Computed values

HSE predicts that Hg5Te4S (P3m1) has a valence-band N_v*K* at the HSE06 level of 1.1, a m_h* in the lightest direction (HSE06) of 0.24 m₀, a largest eigenvalue of the HSE06 hole effective mass tensor of 1.16 m₀, a minimum vertical separation between the two highest valence bands near the VBM (HSE06) of 0.02 eV, an assured HSE06 complexity factor for holes of 1.1 and an assured HSE06 hole DOS effective mass of 0.35 m₀. r2SCAN+rVV10 predicts that Ta2Be3Zn (P63/mmc) has a volume per atom of 12.1 Å3/atom. r²SCAN gives a (110)-oriented surface of Al₁₁S₁₆ (P4̄m2, tetragonal) a γ_surf of 0.31 J m-2. vdW-DF3-opt2 gives NbSeTe (P6₃mc, hexagonal) a computed bandgap of 0.00 eV. r2SCAN+U gives MgCoSiO4 (Pnma) a mass density of 3.97 g/cc and an energy above the lowest-energy combination of other phases of 13 meV/atom. r2SCAN+U gives orthorhombic perovskite F₃FeNa a B_0 of 71 GPa. r²SCAN gives O₄SnZr (P2/c, monoclinic) (temperature: 300, grain: 20) a c-axis phonon thermal conductivity κ_ph at T = 300 K (Boltzmann transport equation, r²SCAN meta-GGA) of 13.55 W m⁻¹ K⁻¹. r2SCAN with the gap of HSE06, with independent particles predicts that Y2CF2 (P-3m1) has an imaginary refractive index k of the film at 193 nm of 0.82 and a real part of the film's complex refractive index at 193 nm of 2.30. HSE predicts that As₄BaMg₅ (P3̄m1, trigonal) (temperature: 300) has a c-axis lattice thermal conductivity at 300 K from the Boltzmann transport equation with HSE06 of 1.42 W m⁻¹ K⁻¹. r²SCAN gives N₅Ti₈ (R3̄m, rhombohedral) an enthalpy of formation of -1.60 eV per atom. HSE06+D3 gives GaTe (R-3m) a computed minimum direct band gap of 1.22 eV, a mass density of 5.69 g/cc and an energy above the lowest-energy combination of other phases of 9 meV/atom. In experiments on GaTe (P63/mmc), the smallest direct gap is 1.45 eV (film, optical transmission). In experiments on GaTe (monoclinic, C2/m), the density is 5.44 g/cm³. r²SCAN predicts that β-Ca₂O₄Si has a mass density of 3.34 g/cc, an energy above the lowest-energy combination of other phases of 15 meV/atom and an energy of cohesion of 6.19 eV per atom. In the lab, it shows a density of 3.27 g/cm³ (form I, monoclinic).